Computed values

When a 2D sheet of tungsten niobium rhenium sulfide W2NbReS8 is calculated with LDA, the heat of formation is -1.04 eV per atom.
When the (001) surface plane of NaCl (table salt) (11.2 Å thin film) is calculated with LDA, the VBM depth below vacuum is 6.63 eV. In experiments on NaCl (Fm-3m), the ionisation energy is 9 eV.
We ran PBE on a N_O center (next to 1 Cu) in strontium copper oxide Sr2CuO4 (I4/mmm) (1 in every 20 substituted) and found that its D(E) averaged from about 0.4 eV below to about 0.4 eV above E_F is 0.456 states/eV per atom.
We ran PET-OMat-S (machine-learned potential) on a Ge_In center in a sheet of bismuth indium sulfide BiInS3 (1 in every 7 substituted) and found that its ΔE_sub is 1.20 eV.
When the (110) surface of K2BrI (P4/mmm) (14.8 Å film) is calculated with PBE, the γ_surf is 0.12 J/m².
We ran PBE+D3(BJ) on Ta2Pt2S5ClSe2 (P3m1) (distant dopant pair) and found that its shortest Cl–Cl distance is 4.905 angstrom.
When the (11-20) surface plane of magnesium cadmium zinc sulfide MgCdZn2S4 (P3m1) (5.9 Å thin film) is calculated with PBE+D3(BJ), the VBM depth below vacuum is 6.13 eV.
When a (11-20)-oriented ordered NaCl0.5Br0.5 surface (R-3m) (8.0 Å thin film) is calculated with r²SCAN, the VBM depth below vacuum is 6.40 eV.
When the (010) surface plane of NaBiS2 (sodium bismuth sulfide) (Fdd2) (8.7 Å thin film) is calculated with HSE06@PBE, the VBM depth below vacuum is 5.02 eV.
When a neutral Cd_Zn center in CdZnSi2O6 (R3) (40-atom cell, μ_i = μ_i(pure element)) is calculated with PET-OMat-S (machine-learned potential), the energy of formation is 0.71 eV.
We ran PBEsol on the (100) surface plane of tin silicide SnSi2 (I-4m2) (hydrogen-terminated film, 8.2 Å thick) and found that its γ (relative to bulk and molecular H2) is 0.227 J/m².
We ran HSE06@PBE on the (111) surface plane of strontiofluorite (strontium fluoride) (9.9 Å thin film) and found that its computed E_g (direct) is 8.449 eV.
We ran PBE+D3(BJ) on a 2D sheet of PbMnCl2I2 (P2/m) (2-layer slab) and found that its maximum atom-resolved spin moment is 4.429 μB.
When the (001) surface plane of Ti-Pt compound TiPt8 (I4/mmm) (3.9 Å thin film) is calculated with PBE, the γ_surf is 2.02 J/m².
We ran rVV10 on rhombohedral germanium monoselenide and found that its computed E_g (direct) is 0.452 eV. When GeSe (orthorhombic layered, Pnma) is measured, the smallest direct gap is 1.21 eV (300 K, photoreflectance).
When the (001) surface of HfSnO4 (P2/c) (7.9 Å film) is calculated with PBE+rVV10L, the computed E_g (direct) is 2.086 eV.
When Sc3Ga5BAl3N12 (P31m) is calculated with r²SCAN, the heat of formation is -1.11 eV per atom.
We ran LDA on a neutral Ba vacancy in orthorhombic BaCl2 (Pnma) (24-atom cell, Ba-rich) (remark: doubtful: it includes the strain energy of another functional's geometry) and found that its energy of formation is 10.29 eV.
We ran PBE+D3(BJ) on a 2D sheet of BiSbTe3 (C2/m) (2-layer slab) and found that its VBM depth below vacuum is 4.81 eV.
We ran r²SCAN on the (010) surface of Co4HfZrSi4 (C2/m) (3.7 Å film) and found that its work function Φ is 4.69 eV.
When the (11-20) surface of In2CS (P3m1) (7.6 Å film) is calculated with PBEsol, the γ_surf is 0.84 J/m².
We ran r²SCAN on the (010) surface of In3GaSb4 (Cm) (4.6 Å film) and found that its electron affinity (EA) is 3.81 eV.
We ran PBEsol on a neutral V_O center (site 3 of 4) in magnesium cadmium zinc oxide MgCdZn4O6 (P2/m) (24 atoms per supercell) and found that its average outward breathing displacement of the defect's nearest neighbours is -0.055 angstrom and its maximum change in position of a host atom is 0.056 angstrom.
When a H_O center in pyrite-type ruthenium(IV) oxide (1 in every 16 substituted) is calculated with PW91 (remark: doubtful: the average over energy may be far from the value at the Fermi level itself, and can even change the other way), the D(E) averaged from about 0.4 eV below to about 0.4 eV above E_F is 0.513 states/eV per atom.